Ga2PAs (Cm) by GGA-PBEsol (remark: doubtful) → static dielectric constant 14.0
monoclinic Sn2Sb2Te5 (#8), (0 1 0) surface, slab thickness = 12.4 Å by GGA-PBEsol → mean distance to the nearest neighbour 2.900 Å, distance between the film's outermost nuclei 10.20 Å, shortest distance between two atoms 2.823 Å
monoclinic HZO (#7), (0 1 0) surface, slab thickness = 15.7 Å by HSE → calculated band gap 5.31 eV
tetragonal Al4CuIr (#97), Zn_Al center, 1-in-16 replacement by GGA-PBEsol → substitution energy 0.56 eV
orthorhombic Zn3MgO4 (#38), (0 1 0) surface, slab thickness = 11.9 Å by PBEsol+D3(BJ) → ionization potential 5.95 eV
tetragonal BiSc2O4Br (#123), (1 0 1) surface, slab thickness = 3.6 Å by r²SCAN (remark: doubtful: it includes the strain energy of another functional's geometry) → surface energy 0.60 J/m2
Cu2Sb-type manganese aluminum germanide (#129), (1 0 0) surface, slab thickness = 7.7 Å by optB86b-vdW → density of states within about 0.2 eV of the Fermi level 0.667 states/eV per atom, spin polarisation near the Fermi level -13.25 %, largest spin moment on one atom 2.540 μB
MnP-type nickel monosilicide (#62), (1 0 0) surface, slab thickness = 7.7 Å by DFT-LDA → density of states within about 0.2 eV of the Fermi level 0.581 states/eV per atom
monoclinic CdZn3Mg2O6 (#8) by DFT-LDA → mean distance from Zn to its 4 nearest neighbours 1.955 Å, mean distance from Cd to its 4 nearest neighbours 2.154 Å
monoclinic Ga5AlIn2As8 (#8) by vdW-DF-C09 (remark: doubtful: it includes the strain energy of another functional's geometry) → energy of mixing from InGa3As4 and InAl3As4 in the Amm2 structure 1.034 meV/atom
Td-tantalum iridium telluride, 2D form, 1-layer by PET-MAD-S 1.6+D3(BJ) (machine-learned potential) → formation energy -0.32 eV/atom
monoclinic PdCoSi2 (#4), (0 0 1) surface, slab thickness = 4.7 Å by GGA-PBE → surface energy 0.92 J/m2
rhombohedral NaSbTe2 (#166), (11-20) surface, slab thickness = 6.5 Å by GGA-PBEsol → calculated band gap 0.17 eV [experimental value: bulk NaSbTe2 (alloy, Fm-3m): band gap = 0.47 eV]
rhombohedral BiSnSbTe4 (#160), 2D form, N = 2 layers by optB88-vdW (remark: doubtful) → ionization potential 5.01 eV
2H-WSSe (P63mc) by r2SCAN+D3(BJ) → lattice constant a 3.231 Å, lattice constant c 12.72 Å, density 8.518 g/cm³, mean distance to the nearest neighbour 2.448 Å, mean spacing of the layers 6.359 Å
CdSe2O5 (C2/c), (001) surface, 13.1 Å film by GGA-PBEsol → ionization potential 6.64 eV
GaAlAs2 (P1), neutral Ga-on-Al antisite (site 2 of 2), 36-atom cell, from the pure elements by GGA-PBE (remark: doubtful) → formation energy 0.28 eV
tetragonal AuCoMoTi (#99) by SevenNet-l3i5 (machine-learned potential) → formation energy -0.14 eV/atom
MgScB4 (Pmmm), neutral B vacancy (site 2 of 2), 24-atom cell by GGA-PBEsol → mean outward shift of the defect site's first shell of neighbours 0.163 Å, largest shift of a host atom 0.172 Å
rhombohedral Al5ScN6 (#146), Sn_Sc center, 1-in-4 replacement by PET-OMat-S (machine-learned potential) → substitution energy 3.87 eV
MgZnCl4 (C2/m), sheet, 2 layers by DFT-LDA → ionization potential 8.07 eV
tetragonal Al2CuNi (#123), (1 1 0) surface, slab thickness = 6.2 Å by WC (remark: doubtful: it includes the strain energy of another functional's geometry) → surface energy 1.50 J/m2
Ti2SiGe (P-6m2), (010) surface, 7.0 Å film by GGA-PBEsol → mean distance to the nearest neighbour 2.443 Å, distance between the film's outermost nuclei 5.273 Å, shortest distance between two atoms 2.389 Å
WC-type niobium nitride (#187), (11-20) surface, slab thickness = 11.7 Å by DFT-LDA → work function 4.32 eV [experimental value: NbN (phase not stated): work function = 3.92 eV]
MoPt2-type Pt2V (#71), (0 1 0) surface, slab thickness = 5.7 Å by MEAM (force field) → surface energy 2.70 J/m2
InF3 (R-3c), (11-20) surface, 8.1 Å film by DFT-LDA → calculated band gap 2.78 eV [experimental value: bulk InF3 (R-3c): band gap = 8.2 eV]
CsCl-type IrAl by GGA-PBEsol (remark: doubtful) → density of states within about 0.4 eV of the Fermi level 0.258 states/eV per atom
trigonal Ti2ZrN3 (#164), Hf_Zr center, 1-in-4 replacement by MACE-MPA-0 (machine-learned potential) → substitution energy -0.30 eV
trigonal Al2GaAs3 (#156), (11-20) surface, slab thickness = 8.0 Å by GGA-PBE → electron affinity 4.16 eV
Ga5N2As3 (C2) by MACE-MPA-0 (machine-learned potential) → volume 18.3 Å³/atom
orthorhombic Ga2InPAs2 (#44), (1 0 0) surface, slab thickness = 4.1 Å by HSE06@PBE → calculated band gap 2.38 eV
Th2Zn (I4/mcm) by PET-MAD-S 1.6 (machine-learned potential) → formation energy -0.25 eV/atom